Calculated properties

TM predicts that a neutral Ga-on-Zn antisite (site 2 of 2) in MgIr4Zn2Ga (space group P4/mmm) (32-atom cell, from the pure elements) (remark: doubtful: it includes the strain energy of another functional's geometry) has an energy of formation of -1.11 eV.

r²SCAN+SOC predicts that a (100) slab of MgMo$_2$Si$_2$ (space group No. 127) (film thickness 13.2 Å) has a surface energy σ of 2.60 J/m^2.

r²SCAN gives a (11$\bar{2}$0) slab of W$_2$MoSiC$_4$ (space group No. 156) (film thickness 6.2 Å) a shortest interatomic distance of 1.800 angstrom.

r²SCAN gives neutral antisite copper on the ruthenium sublattice (site 1 of 3) in Ti$_4$TaRu$_3$Cu$_2$ (space group No. 8) (30-atom simulation cell, with respect to the elemental phases) an energy of formation of 1.21 eV.

PBEsol gives a neutral nickel monovacancy (site 1 of 2) in Ni$_2$AuCu (space group No. 119) (32-atom simulation cell, with respect to the elemental phases) an energy of formation of 0.86 eV.

PET-OMAD-S (machine-learned potential) gives Ca$_3$Pd$_2$Ga$_3$Ge (space group No. 189) a Voigt–Reuss–Hill shear modulus of 27.81 GPa, a Young's modulus E in the Hill approximation of 72.64 GPa, a C11 of 100.1 GPa, a C12 of 47.59 GPa, a C13 of 47.97 GPa and a C33 of 78.19 GPa.

LDA gives the (1 1 0) surface of tetragonal AlLiSe2 (space group I-42d) (10.3 Å slab) a theoretical minimum direct energy gap of 2.613 eV. When bulk AlLiSe2 (Pna21) is measured, the band gap is 3.6 eV (powder, optical band gap).

HSE06 predicts that a neutral silicon monovacancy (site 5 of 6) in VMoPt$_4$Si$_6$ (space group No. 6) (24-atom simulation cell, with respect to the elemental phases) (remark: doubtful: it includes the strain energy of another functional's geometry) has an energy of formation of 3.67 eV.